Calculated properties

Within HSE06, Ba2BiO6Os in R-3, #148 (at 6 GPa) (remark: not the ground state) is found to have a calculated VBM–CBM gap of 2.06 eV. Within SevenNet-0 (machine-learned potential), Al2GaIn3Sb6 in P31m, #157 (+0.75% biaxial strain in the (0001) plane) (remark: without LO-TO splitting) is found to have a highest phonon wavenumber at q = 0 (without LO–TO splitting) of 269 1/cm. Within PBEsol, Co2LaSiSn in I4mm, #107 (remark: without LO-TO splitting) is found to have a highest phonon wavenumber at q = 0 (without LO–TO splitting) of 390 1/cm. Within HSE06, AgPtTi4 in Cmmm, #65 (remark: doubtful: it relaxed to a cell whose proportions differ from the given one's by over 8%) is found to have an electronic DOS in a window of about ±0.2 eV centered on the Fermi energy of 0.497 states/eV per atom, a Voigt–Reuss–Hill shear modulus of 51.97 GPa, a Hill-averaged Young's modulus of 140.0 GPa, a ν_H of 0.347, a longitudinal acoustic velocity (polycrystalline average) of 5.153 km/s and a transverse sound velocity v_t of the polycrystalline aggregate of 2.496 km/s. Within PBEsol, scandium vanadate in P2/c, #13 (-2.4% uniaxial strain along [010]) (remark: without LO-TO splitting) is found to have a highest phonon wavenumber at q = 0 (without LO–TO splitting) of 849 1/cm. As measured, unstrained ScVO4 (I41/a) has a highest zone-centre phonon of 826.1 cm⁻¹ (powder, Raman). Within r2SCAN+rVV10, CuHfNiRh in Pmmm, #47 (-1.6% biaxial strain in the (001) plane) is found to have a mean atomic volume of 13.4 A^3/atom. Within PBEsol, Ba5S3SeTe in Cm, #8 is found to have a static relative permittivity of 16.3. Within PBEsol, BrCdCl5IrRb in P1, #1 is found to have an average high-frequency dielectric constant of 3.322 and a directionally averaged long-wavelength refractive index of 1.823. Within r²SCAN, TiCu3 in Fm-3m (on the lattice of VCu3) is found to have a nearest-neighbor distance averaged over all atoms of 2.491 angstrom and an average nearest-neighbor distance at the 8-coordinate Ti site of 2.491 angstrom. Within r²SCAN, FLuSe in P-6m2, #187 is found to have a calculated VBM–CBM gap of 2.08 eV. Within SevenNet-l3i5 (machine-learned potential), Ni3SbSn2 in P6/mmm, #191 is found to have an elastic modulus C44 of 26.84 GPa, a ν_H of 0.374, a longitudinal acoustic velocity (polycrystalline average) of 4.219 km/s, a transverse sound velocity v_t of the polycrystalline aggregate of 1.893 km/s and an elastic Debye temperature θ_D of 242.9 K. I3Mg3P in Pm, #6 was studied in HSE06, where its calculated VBM–CBM gap equals 3.24 eV.